First-principles data

T2-Al2MgC2 (P-3m1), -1% uniaxial strain along [11-20] | PBEsol | V/N 11 Å³ per atom; vs lab value: unstrained Al2MgC2 (P-3m1): volume 11.49 Å³/atom (298 K, diffraction)
ordered Sn0.25Si0.75 (P-4m2), +0.75% biaxial strain in the (001) plane | PET-OMat-S (machine-learned potential) | V/N 24 Å³ per atom
Cs2PbCl6 (cesium hexachloroplumbate(IV)) (Fm-3m), +2.4% biaxial strain in the (001) plane | PBEsol | V/N 32 Å³ per atom; vs lab value: unstrained Cs2PbCl6 (Fm-3m): volume 31.39 Å³/atom (diffraction)
AlB2-type TiB2 (P6/mmm), -4.5% biaxial strain in the (0001) plane | RPBE | V/N 8 Å³ per atom; vs lab value: unstrained TiB2 (P6/mmm): volume 8.55 Å³/atom (diffraction)
Al2Cu (P-3m1) | r²SCAN | V/N 14 Å³ per atom; vs lab value: Al2Cu (I4/mcm): volume 14.96 Å³/atom (diffraction)
anti-CdI2-type dititanium oxide | LDA | V/N 12 Å³ per atom
L12 Ag3Mg, -2.4% biaxial strain in the (001) plane | r²SCAN | V/N 17 Å³ per atom; vs lab value: unstrained Ag3Mg (Pm-3m): volume 17.34 Å³/atom (diffraction)
Zr2N2S (P-3m1), +1.5% biaxial strain in the (0001) plane | PBEsol | V/N 14 Å³ per atom; vs lab value: unstrained Zr2N2S (P-3m1): volume 14.43 Å³/atom (diffraction)
tetragonal rutile stannic oxide | MACE-MPA-0+D3(BJ) (machine-learned potential) | V/N 12 Å³ per atom; vs lab value: volume 11.92 Å³/atom (diffraction)
TiNbN2 (R3m) | PBE | V/N 13 Å³ per atom
ordered Mg0.5Zn0.5O (P-6m2) | PBE | V/N 12 Å³ per atom
fluorite-type platinum dialuminide (Fm-3m), +1.5% biaxial strain in the (110) plane | r²SCAN | V/N 17 Å³ per atom; vs lab value: unstrained PtAl2 (Fm-3m): volume 17.20 Å³/atom (diffraction)